Computed values

| crystal | space group | functional | K_0 [GPa] | lab value |
|---|---|---|---|---|
| HgP2 | P43212 | PBEsol | 66 | - |
| Al2AsSb | R3m | WC | 61 | - |
| ordered InSe0.5S0.5 | Pmn21 | MACE-MPA-0 (machine-learned potential) | 20 | - |
| CsKNb2O6 | P4/mmm | MACE-MPA-0 (machine-learned potential) | 158 | - |
| zinc blende ZnS | F-43m | LDA | 87 | bulk modulus 78 GPa (cubic, polycrystal, 293 K) |
| TaNbCN | P3m1 | PBE | 313 | - |
| c-Si | - | LDA | 96 | bulk modulus 97.88 GPa (diamond) |
| VN | Fm-3m | MACE-MPA-0 (machine-learned potential) | 290 | VN (Fm-3m): bulk modulus 267.7 GPa (film, from elastic constants measured by line-focus acoustic microscopy) |